DFT results

delta′-Ti2N in I41/amd (-1.5% biaxial strain in the (100) plane) was studied in PBE, where its mean atomic volume equals 12.5 A^3/atom. Experiment gives unstrained Ti2N (I41/amd) a volume of 12.58 Å³/atom (diffraction).

Within MACE-MPA-0 (machine-learned potential), half-Heusler ErNiSb (-1.5% (001) biaxial strain) is found to have a strain energy of 6.579 meV/atom and a mean in-plane stress (negative in compression) of -3.416 GPa.

Within PBE, Mn2Co3Pt3 in P-4m2 (remark: doubtful) is found to have a net spin moment of 1.48 μ_B/atom.

MoWGe2 in P21 was studied in LDA, where its mean atomic volume equals 14.9 A^3/atom.

Ba3SnI8 in P3m1, No. 156 was studied in r2SCAN, where its hole conductivity effective mass (directional harmonic mean) equals 1.931 m_e.

B20 ruthenium monosilicide was studied in r2SCAN, where its mean atomic volume equals 13.0 A^3/atom.

TaNbN2 in P-6m2 (at 3 GPa) was studied in WC, where its Fermi-level density of states equals 0.184 states/eV per atom and its avg. Fermi velocity vF equals 4.710 10⁵ m/s.

Within revPBE, Co2NiCu2 in R3m, No. 160 (-1.5% (0001) biaxial strain) is found to have a density of states within about 0.2 eV of the Fermi energy of 0.722 states/eV per atom, a spin polarization P close to the Fermi level of -53.19 % and a maximum site-projected spin moment of 1.667 μ_B.